Simulation summary

Formula	Space group	Case	experiment	Theory	Remark	Result
MgK2ZnF6	Fm-3m	-	-	GGA-PBEsol	doubtful	direction-averaged hole mass mh (harmonic mean) 4.590 m0
BaCe2Se3	P-3m1	-	-	GGA-PBEsol	-	incompressibility 59 GPa
TaNb2	P4/mmm, no. 123	-	-	BEEF-vdW	-	volume per atom 18.2 A^3/atom
NaLi2TaO4	C2/m, no. 12	-	-	r²SCAN+D3(BJ)-ATM	-	ΔEf -2.59 eV/atom
LaMgAg2In2	P-3m1	-	-	GGA-PBEsol	-	volume per atom 23.0 A^3/atom
B3 MgTe	-	-	band gap 3.4 eV (zincblende, direct, low temperature)	HSE06	-	theoretical minimum direct energy gap 3.251 eV
Ag2Tl	Cm, no. 8	-	-	r²SCAN	doubtful: two programs disagree under PBEsol	nearest-neighbor distance averaged over all atoms 2.878 angstrom; c lattice constant 7.428 angstrom; β (conventional cell) 93.59 °; mean bond length between the Tl site and its 12 nearest neighbours 3.223 angstrom
FeB-type TiSi	Pnma, no. 62	[100]–[010] shear strain: +3.38%	-	GGA-PBEsol	-	electronic DOS in a window of about ±0.2 eV centered on the Fermi energy 0.301 states/eV per atom; energy relative to the unstrained structure 8.298 meV atom⁻¹; shear stress σs 5.403 GPa
Ni2GeO6	C2/m	on the lattice of Pd2GeO6	-	rVV10	-	lowest ω_opt(Γ) (< 0 if imaginary) 128.7 cm-1
In4Ni4BiSb3	P-43m	-	-	PET-OMat-S (machine-learned potential)	-	shear modulus (VRH average) 30.12 GPa; Young's modulus (Voigt–Reuss–Hill average) 79.93 GPa; maximum zone-centre phonon frequency ω_max of the modelled cell 175.5 cm-1; mixing energy relative to InNiSb and InNiBi in the F-43m structure 3.670 meV atom⁻¹; polycrystalline Poisson's ratio ν (Hill average) 0.327; speed of sound (longitudinal, polycrystalline) 3.746 km/s
FeIr7	Fm-3m, no. 225	under an applied pressure of 5 GPa	-	SevenNet-l3i5 (machine-learned potential)	not the ground state; without LO-TO splitting	highest optical phonon frequency at Γ 194 cm-1
Zr2WGe2Si4	C222, no. 21	-	-	r²SCAN+SOC	doubtful: it includes the strain energy of another functional's geometry	ΔEf -0.34 eV/atom
TiPdAu	I4mm, no. 107	-	-	HSEsol	without LO-TO splitting	highest optical phonon frequency at Γ 225 cm-1
Y3ScAs3S	Amm2, no. 38	-	-	LDA	doubtful: it includes the strain energy of another functional's geometry	mixing energy relative to Sc4As3S and Y4As3S in the Cmmm structure 23.50 meV atom⁻¹
PCl2Br	P1, no. 1	-	-	LDA	-	volume per atom 26.8 A^3/atom
Hf2SnS2Se4	P3m1, no. 156	-	-	PET-OMAD-S+D3(BJ) (machine-learned potential)	-	ΔEf -1.09 eV/atom
Co2Al2Si	P-3m1, no. 164	under uniaxial strain of -1% in the [0001] direction	-	GGA-PBEsol	-	electronic DOS in a window of about ±0.2 eV centered on the Fermi energy 0.610 states/eV per atom; energy relative to the unstrained structure 1.153 meV atom⁻¹; uniaxial tensile stress (negative in compression) -2.866 GPa
MnPd2In	Fm-3m	-	-	LDA	-	volume per atom 15.1 A^3/atom
monoclinic BaCO3	P2_1/m, no. 11	under an applied pressure of 12 GPa	-	r²SCAN	-	theoretical bandgap 5.36 eV
Hf2Ta3N4	P-3m1, no. 164	constrained to the Hf2Zr3N4 lattice	-	OFR2	-	electronic DOS in a window of about ±0.2 eV centered on the Fermi energy 0.363 states/eV per atom
VZn2Al	P4/mmm, no. 123	-	-	PET-OMAD-S (machine-learned potential)	without LO-TO splitting	highest optical phonon frequency at Γ 338 cm-1
ordered Hf0.5Zr0.5O2	Pmn2_1, no. 31	under uniaxial strain of +3% in the [100] direction	-	r²SCAN	-	theoretical bandgap 3.96 eV
W3Ge5As	C2, no. 5	-	-	PET-MAD-S 1.6 (machine-learned potential)	-	volume per atom 15.0 A^3/atom
EuIrCuZn	R3m, no. 160	-	-	GGA-PBEsol	-	volume per atom 19.1 A^3/atom
Zn2SiS4	Fd-3m, no. 227	-	-	GGA-PBEsol	-	conduction-band effective mass 0.17 m0
ordered AlAs0.25Sb0.75	P-4m2, no. 115	under uniaxial strain of +2% in the [100] direction	-	r²SCAN	-	c lattice constant 11.98 angstrom; crystal density 4.056 g/cc; nearest-neighbor distance averaged over all atoms 2.612 angstrom; d_min(Sb–first shell) 2.656 angstrom; d_max from Sb to its first coordination shell 2.675 angstrom; mean strain normal to the load axis -0.500 %
HfTi2S5Se	P3m1, no. 156	-	-	HSE06+D3(BJ)	doubtful	theoretical bandgap 0.29 eV
Mg2SnO4	Cmc2_1, no. 36	under an applied pressure of 5 GPa	-	r²SCAN+D3(BJ)	-	volume per atom 10.2 A^3/atom
TiSe	P63/mmc	-	volume 17.06 Å³/atom (diffraction)	MACE-MPA-0 (machine-learned potential)	-	volume per atom 17.3 A^3/atom
ordered Cs0.5Rb1.5Te0.5Se0.5	I2_12_12_1, no. 24	-	-	B3PW91	-	theoretical bandgap 2.99 eV
BeZn4Se2Te3	Cm, no. 8	-	-	HSE06	-	theoretical minimum direct energy gap 2.107 eV
Ga4SeS5	Cm	-	-	r²SCAN+D3(BJ)	-	conduction-band effective mass 0.28 m0